Calculated properties

compound, symmetry, system, theory, remark, result, experimental value
TiZrVTe6, Cm, on the lattice of HfZrVTe6, r2SCAN+rVV10, -, net magnetic moment 0.2 μB/atom, -
LiBi4Sb3O14, C2/c, -, PBEsol, -, volume 13 Å³/atom, -
VTiNbS6, R3, on the lattice of VHfNbS6, PBEsol+DMFT, -, largest lasting moment of a d shell in the paramagnet 1.333 μB; largest instantaneous moment of a d shell 2.089 μB; mass enhancement of the quasiparticles 2.115, -
Hf2W7, P-3m1, -1% biaxial strain in the (0001) plane, r2SCAN, -, strain normal to the (0001) plane 1.091 %, -
HgTlF3, #221, -, MS1, -, median energy of the optical transitions 7.096 eV, -
Pt2MnTi, #123, constrained to the ZrMnPt2 lattice, SCAN+rVV10, doubtful, density of states within about 0.2 eV of the Fermi level 0.715 states/eV per atom; mean Fermi velocity 2.813 10⁵ m/s; spin polarisation near the Fermi level -80.50 %; largest spin moment on one atom 3.739 μB, -
BiScO3, #9, pressurized to 10 GPa, PET-MAD-S 1.6 (machine-learned potential), -, volume 13 Å³/atom, BiScO3 (C2) at ambient pressure: volume 13.73 Å³/atom (diffraction)
Au2BaSiS3Se, #5, "C2 configuration, 40% heteroatomic pairs", HSE06, -, density 5.916 g/cm³; mean distance to the nearest neighbour 2.346 Å; lattice constant a 10.25 Å; lattice constant b 8.011 Å; lattice constant c 10.34 Å; β of the conventional cell 103.8 °, -